DFT results

Calculations on Mg8SeTe7 (space group R3m) with DFT (r2SCAN) yield an electron effective mass of 0.29 m0.
With DFT (PBEsol), we obtain for CsGeTaS5 (space group P-1) (remark: doubtful) an electron effective mass of 0.48 m0.
Calculations on Ga5AsSb4 (space group I-4) with TASK yield an electron effective mass of 0.04 m0.
With SG4, we obtain for Pb2Cd2S3Te (space group Amm2) an electron effective mass of 0.36 m0.
Calculations on potassium peroxide (KO) (space group P6_3/mmc) with GLLB-SC yield an electron effective mass of 1.19 m0.
Calculations on Ge3Cl2Br4 (space group P-3m1) (+1.2% isotropic strain within the (0001) plane) with GLLB-SC (remark: doubtful: the result may have an error that comes from the set-up or the analysis) yield an electron effective mass of 0.56 m0.
With MGGAC, we obtain for MgNa2SnS4 (space group I-4) an electron effective mass of 0.44 m0.
With WC, we obtain for ZrRuFeSi (space group F-43m) (remark: doubtful: the gap is so narrow that the bands may be inverted) an electron effective mass of 0.61 m0.
Calculations on Ga4TeSe3 (space group P6_3mc) with rev-vdW-DF2 yield an electron effective mass of 0.07 m0.
Calculations on InAl4PSb4 (space group I-4) with TASK yield an electron effective mass of 0.30 m0.
Calculations on Rb3TaS4 (space group I-43m) (constrained to the Rb3TaSe4 lattice) with rMGGAC yield an electron effective mass of 1.02 m0.
Calculations on LaAlSiO (space group P6_3mc) with DFT (r2SCAN) yield an electron effective mass of 0.31 m0.
Calculations on Ca2B2SiO7 (space group P-421m) (-2% uniaxial strain along [100]) with DFT (r2SCAN) yield an electron effective mass of 0.59 m0.
Calculations on CCl3F (space group Pnma) with PBEsol+D3(BJ) (remark: doubtful) yield an electron effective mass of 3.28 m0.
With hybrid DFT (HSE06), we obtain for LuTaSe4 (space group P2/c) an electron effective mass of 1.13 m0.
With DFT (r2SCAN), we obtain for InGa4P4Sb (space group Imm2) (remark: doubtful) an electron effective mass of 0.09 m0.
Calculations on CClN (space group Pmmn) (P = 3 GPa) with HSE06+D3 yield an electron effective mass of 0.74 m0.
Calculations on C7H5P (space group Pc) with HSE06+D3 yield an electron effective mass of 2.18 m0.
With rev-vdW-DF2, we obtain for orthorhombic bismuth(III) sulfide (uniaxial [001] strain of -1%) an electron effective mass of 0.52 m0. In experiments on Bi2S3 (Pnma), the electron mass is 0.76 m_e (polycrystal, 3.4e+19 carriers per cm³, 295 K).
With hybrid DFT (HSE06), we obtain for vacancy-ordered double perovskite Rb2SeBr6 (space group Fm-3m) an electron effective mass of 0.41 m0.
With DFT (r2SCAN), we obtain for CuBSSe (space group Cc) (P = 8 GPa) an electron effective mass of 0.41 m0.
Calculations on NaBiTi2O6 (space group R3) (-2.4% biaxial strain in the (0001) plane) with DFT (r2SCAN) yield an electron effective mass of 1.43 m0.
Calculations on Ba5As2OTe (space group P4/mmm) with DFT (PBEsol) yield an electron effective mass of 0.25 m0.
Calculations on beryllium bromide (BeBr2) (space group Ibam) with DFT (LDA) yield an electron effective mass of 0.29 m0.
Calculations on BaSiAs2O8 (space group C2/m) with BEEF-vdW yield an electron effective mass of 0.50 m0.
Calculations on In2CS (space group I-42d) (uniaxial [110] strain of +4.5%) with DFT (LDA) yield an electron effective mass of 0.07 m0.
With rVV10, we obtain for C5H5BO4 (space group P2_1/c) (+1.2% isotropic strain within the (001) plane) an electron effective mass of 5.76 m0.
Calculations on Be2Cd3SSe4 (space group I-4m2) (+3% isotropic strain within the (001) plane) with mBJ yield an electron effective mass of 0.22 m0.
Calculations on In2GaAlN4 (space group Imm2) (-1% isotropic strain within the (001) plane) with PBEsol+D3 yield an electron effective mass of 0.14 m0.
Calculations on C22H24S2 (space group P-1) (at 2 GPa) with rVV10 yield an electron effective mass of 4.38 m0.
Calculations on silver thiogallate (AgGaS2) (space group P3m1) (uniaxial [11-20] strain of +1.5%) with SCAN+rVV10 (remark: doubtful: the cells may differ in a second way, such as a distortion that only some of them made, so their differences needn't come from the stated change) yield an electron effective mass of 0.34 m0.
Calculations on bismuth oxyfluoride (BiOF) (space group R-3m) (sheared by +4.5% between the [1-100] and [0001] axes) with rVV10 yield an electron effective mass of 0.51 m0.